- NbHfTe₄ (P3̄m1): optB86b-vdW formation energy per atom -0.60 eV atom⁻¹
- Tl₃GeTe₃ (P1̄): HSE06 hybrid DFT calculated smallest valence-to-conduction band separation at the same k-point 1.05 eV
- GaZn₂AgSe₄ (I4̄2m): a photodiode's simulation (drift-diffusion, with HSE06's gap and carriers and r2SCAN's spectrum) bandwidth-efficiency product (BEP) 0.00 GHz, quantum efficiency under 980 nm illumination 0.00 %
- Nb₄KO₅F (P4/mmm): r2SCAN meta-GGA square root of the Fermi-surface average of v_F² 4.34 10⁵ m/s
- PbBa (Cmcm): r2SCAN meta-GGA bulk modulus K 27 GPa
- BeHg₂Te₃ (Cmc2₁): r2SCAN+rVV10 density 7.36 g/cm³, E_compound − E_competing phases 13 meV per atom, energy of cohesion 2.40 eV atom⁻¹
- Au₃Hf (Pmmn): the Boltzmann equation for a metal (on r2SCAN's electron-phonon coupling, with PBEsol's spin-orbit correction) r2SCAN electron mean free path at 300 K, including any spin-orbit correction 6.6 nm, r2SCAN electron-phonon resistivity at 300 K, SOC-corrected where applicable 24.69 μΩ·cm, r2SCAN square-wire resistivity ρ (w = 8 nm, T = 300 K, any SOC correction included) 28.4 μΩ·cm, electron transport relaxation time τtr at 300 K (Drude model, r2SCAN, incl. any SOC correction) 9.6 fs, ρ_max/ρ_min over crystal directions 2.22, electron-phonon resistivity at 300 K along the direction of highest conductivity 17.77 μΩ·cm
- Zn₂MgSe₃ (Cmc2₁): an optimally tuned hybrid (PBE-based, with a spin-orbit correction) calculated energy difference ΔEg between the smallest direct and fundamental band gaps using the optimally tuned (OT) hybrid 0.00 eV
- ZnEr₂Ge₃ (Pnma): r2SCAN meta-GGA shear modulus G 53 GPa, modulus of elasticity 132 GPa
- MnCd₃Te₄ (Pmm2): r2SCAN meta-GGA bulk modulus K 40 GPa
- RuHo₃C₄ (Immm): r2SCAN meta-GGA average volume per atom 13.6 Å3/atom
- NaTi2O4 (Pnma): Meep, on r2SCAN contrast of the reticle's dense line/space pattern 100 %, mask-induced best-focus difference between two pitches 15.6 nm
- HfBa₂S₄ (I4/mmm): the Bethe-Salpeter equation for an X-ray absorption spectrum (on r2SCAN's bands) (remark: at one of S's 2 sites) BSE-calculated cross-section σ at the first peak of the sulfur K-edge NEXAFS spectrum 0.12 Mb
- scheelite-type BaWO4 (I41/a): strained cells' stresses (r2SCAN+U) P-wave modulus M as provided to AMSET 98 GPa
- In2Te2S (Imm2): G₀W₀@r2SCAN G₀W₀ onset energy for fast impact ionization by hot electrons 5.54 eV, calculated G₀W₀ QP energy gap taken as input to the ionization rates 2.05 eV, onset of fast hole impact ionization (II) in one-shot GW 3.9 eV, G0W0 electron lifetime at 15 eV above the CBM 0.52 fs
- CuSrNa (P3̄m1): r2SCAN, at 300 K with vibrations r2SCAN volume at 300 K including vibrational effects 36.31 Å3/atom
- MoSc₃N₄ (P1̄): r2SCANh formation energy per atom -1.80 eV atom⁻¹
- Li₄TeO₅ (P1̄): r2SCANh magnetic moment per atom 0.00 μB/atom
- Zr₃Ca₂O₈ (C2/m): r2SCAN meta-GGA r²SCAN fraction of the positive part of CTE(300 K) compensated by modes with γi < 0 2 %, orientationally averaged coefficient of linear thermal expansion αL at 300 K from fully quasiharmonic r²SCAN calculations 7.8 ppm/K
- Rb2TeO3 (P-3): r2SCAN meta-GGA average volume per atom 22.9 Å3/atom [lab value: Rb2TeO3 (C2/m): volume = 22.73 Å³/atom (diffraction)]
- Sn₂Sb₂Te₄S (P3̄m1): HSE06 with spin-orbit coupling HSE06+SOC band gap 0.15 eV, signed inversion gap at the HSE06 level (positive if normal, negative if inverted) -0.15 eV
- strontium thioaluminate (SrAl₂S₄) (Cccm): r2SCAN meta-GGA lattice contribution to the thermal conductivity along a at 300 K (Boltzmann transport, r2SCAN functional) 8.28 W m-1 K-1, κph(300 K) parallel to b from the Peierls–Boltzmann equation at the r²SCAN level 2.38 W m-1 K-1, κph ∥ c (300 K, BTE, r2SCAN) 2.29 W m-1 K-1, Λ50 at 300 K (phonon BTE, r2SCAN) 14.9 nm, isotopically pure average lattice thermal conductivity at 300 K (r2SCAN, BTE) 4.35 W m-1 K-1, four-phonon scattering fraction for heat-carrying modes at 300 K from the Boltzmann transport equation with r2SCAN 9.0 %
- WTiZnBa₃O₉ (P6₃mc): r2SCANh average volume per atom 13.8 Å3/atom
- SnPd₅Mn₂ (Pbam): r2SCAN+rVV10 shear modulus G 59 GPa, modulus of elasticity 158 GPa